Calculated properties

* FeNiPt$_{2}$ (space group P4/mmm, tetragonal), +0.75% equibiaxial strain in (001): DFT (r2SCAN) net spin moment 1.29 Bohr magnetons per atom
* Ag$_{6}$BiO$_{8}$Sb (space group R3, rhombohedral), at the lattice parameters of Ag$_{6}$BiAsO$_{8}$: DFT (LDA) N(E) within ~0.4 eV of E$_{F}$ 0.353 states/eV per atom
* FeSc$_{2}$Ta (space group Imm2, orthorhombic): DFT-PBEsol N(E) within ~0.2 eV of E$_{F}$ 0.677 states/eV per atom, avg. Fermi velocity v$_{F}$ 3.108 10⁵ m/s, Hill-averaged shear modulus G$_{H}$ 63.31 GPa, Young's modulus (Voigt–Reuss–Hill average) 159.3 GPa, Poisson's ratio (Voigt–Reuss–Hill average) 0.258, longitudinal sound speed in the polycrystalline material 5.014 km/s
* C14H16Cl2N2O6 (space group P-1), at 1 GPa: HSE06+D3 volume per atom 9.1 Å^3/atom; vs lab value: C14H16Cl2N2O6 (P-1) at ambient pressure: volume 9.91 Å³/atom (180 K, diffraction)
* C$_{7}$Si$_{5}$Ti$_{2}$ (space group R3m, rhombohedral): GW (G₀W₀@PBE) calculated lowest direct band-gap energy E$_{dir}$ 1.928 eV
* Sc5PdAl4 (space group P4/mmm): DFT-PBEsol elastic modulus C$_{44}$ 75.24 GPa, Poisson's ratio (Voigt–Reuss–Hill average) 0.303
* MgSc$_{2}$Te$_{4}$ (space group R$\bar{3}$m, rhombohedral): r2SCAN+D3(BJ) m$_{h}$* (harmonic average over directions) 0.565 m_e, Hill-averaged shear modulus G$_{H}$ 22.08 GPa, Young's modulus (Voigt–Reuss–Hill average) 54.17 GPa, elastic modulus C$_{11}$ 82.63 GPa, elastic modulus C$_{12}$ 19.61 GPa
* C$_{2}$P$_{2}$Ti$_{3}$V (space group P$\bar{6}$m2, hexagonal), ordered, space group P$\bar{6}$m2, 15% unlike pairs: DFT (r2SCAN) calculated E$_{g}$ 0.00 eV
* As (space group P4$_{2}$/mnm, tetragonal): SCAN+rVV10 volume per atom 19.8 Å^3/atom; vs lab value: As (R-3m): volume 21.33 Å³/atom (78 K, diffraction)
* ordered NiAl$_{0.5}$In$_{0.5}$ (space group Pmma, orthorhombic), +1.2% shear deformation between [010] and [100]: BEEF-vdW N(E) within ~0.4 eV of E$_{F}$ 0.473 states/eV per atom
* Pt$_{3}$Ta (space group I4/mmm, tetragonal): DFT (r2SCAN) formation energy per atom -0.72 eV per atom
* CuTe$_{2}$Y (space group C2/m, monoclinic): DFT (r2SCAN) formation energy per atom -1.08 eV per atom
* CuGeTm (space group P6$_{3}$mc, hexagonal): hybrid DFT (HSE06) N(E) within ~0.2 eV of E$_{F}$ 0.149 states/eV per atom, spin polarization near the Fermi level 15.14 %, largest single-site spin moment (m$_{max}$) 2.003 Bohr magnetons
* ordered KTa$_{0.75}$Nb$_{0.25}$O$_{3}$ (space group Im$\bar{3}$m, cubic), +2% equibiaxial strain in (111): r2SCAN-L strain energy 10.60 meV atom⁻¹, mean in-plane stress σ$_{∥}$ (positive = tensile) 6.910 GPa
* Al$_{2}$Ge$_{3}$Zr$_{5}$ (space group R$\bar{3}$m, rhombohedral): HSEsol N(E) within ~0.2 eV of E$_{F}$ 0.344 states/eV per atom
* CoIrPtTi (space group F$\bar{4}$3m, cubic): optPBE-vdW volume per atom 14.6 Å^3/atom